First-principles data

Ti2V3MoN6 (P3m1), at 15 GPa by vdW-DF-cx → volume 9 Å³/atom
CrBr₂ (P4₂/mnm) by rev-vdW-DF2 → volume 26 Å³/atom
HfZrNb₂O₈ (C222) by PBE → volume 14 Å³/atom
Cd₂B₂O₅ (P-1), biaxial ε∥ = +0.5%, (010) plane by PBE → volume 12 Å³/atom; vs expt.: unstrained Cd2B2O5 (P-1): volume 11.68 Å³/atom (293 K, diffraction)